Q: What does r2SCAN meta-GGA give for tetragonal O₃SnZr in P4mm?
A: The average volume per atom is 14 Å3/atom.

Task: estimate the PBE+D3(BJ) result for orthorhombic B₅GaN₄P₂ in Amm2.
Answer: average volume per atom 12 Å3/atom

Q: What does PET-MAD-S 1.6 (machine-learned potential) give for GaScBN3 in P3m1?
A: The average volume per atom is 11 Å3/atom.

Q: What does CHGNet 0.3.0 (machine-learned potential) give for monoclinic Ge₂Hg₃K₂S₈ in C2 (+3% [100] uniaxial strain)?
A: The average volume per atom is 28 Å3/atom.
In the lab, unstrained Ge2Hg3K2S8 (C2) shows a volume of 25.76 Å³/atom (293 K, diffraction).

Q: What does EAM (force field) give for Ni3CuAl4 in P4/mmm (+3% uniaxial strain along [001])?
A: The average volume per atom is 13 Å3/atom.

Task: estimate the DFT (PBE) result for trigonal Sr₃MgNb₂O₉ (strontium magnesium niobate) in P3̄m1.
Answer: average volume per atom 13 Å3/atom

Q: What does MACE-MPA-0 (machine-learned potential) give for tetragonal GeSiSn₂ in P4̄m2?
A: The average volume per atom is 28 Å3/atom.

Q: What does DFT-LDA give for sodium sulphate-V (+1% [100] uniaxial strain)?
A: The average volume per atom is 12 Å3/atom.
Measurements on unstrained Na2SO4 (Fddd) find a volume of 12.67 Å³/atom (diffraction).